Calculated properties

1. ZrSSe (space group P3m1): rVV10 volume 24.5 Å³ per atom
2. B11 TiAg (space group P4/nmm), +0.75% uniaxial strain along [100]: PBEsol volume 16.6 Å³ per atom [measured: unstrained TiAg (P4/mmm): volume = 17.17 Å³/atom (diffraction)]
3. GaAlSb2 (space group P3m1): PBE volume 30.3 Å³ per atom
4. Fe4Zr3Sb2 (space group P-62m), at 4.5 gigapascals: PBEsol volume 15.9 Å³ per atom
5. WNbO4 (space group Pmn21): PBE volume 11.6 Å³ per atom
6. scandium orthoaluminate (ScAlO3) (space group R-3c): r2SCAN volume 9.4 Å³ per atom [measured: ScAlO3 (Pnma): volume = 9.30 Å³/atom (293 K, diffraction)]
7. TaTlS3 (space group Pnma), +2.25% [100] uniaxial strain: r2SCAN volume 23.9 Å³ per atom [measured: unstrained TaTlS3 (Pnma): volume = 22.97 Å³/atom (diffraction)]
8. MgCdZnO3 (space group P3m1): CHGNet 0.3.0 (machine-learned potential) volume 11.1 Å³ per atom
9. W3AlC2 (space group P63/mmc): PBE volume 12.5 Å³ per atom
10. bismuth monotelluride (BiTe) (space group P63/mmc), starting prototype: NiAs: GFN1-xTB (tight binding) volume 29.4 Å³ per atom [measured: BiTe (P-3m1): volume = 33.89 Å³/atom (diffraction)]
11. Zn4Pd3Ag (space group R-3m), at 2 gigapascals: PET-OMat-S (machine-learned potential) volume 15.1 Å³ per atom
12. rock-salt magnesia: PBE volume 9.6 Å³ per atom [measured: volume = 9.34 Å³/atom (296 K, diffraction)]
13. B4N3P (space group Amm2): PET-OMat-S (machine-learned potential) volume 7.4 Å³ per atom
14. hexagonal boron nitride, biaxially strained by -2% in the (0001) plane: rev-vdW-DF2 volume 8.6 Å³ per atom [measured: unstrained BN (P63/mmc): volume = 9.04 Å³/atom (diffraction)]
15. MoLa2SbS2 (space group P-4m2): MACE-MPA-0 (machine-learned potential) volume 24.9 Å³ per atom
16. NbTi5 (space group Pmmm), biaxially strained by -1.2% in the (010) plane: PBE volume 17.4 Å³ per atom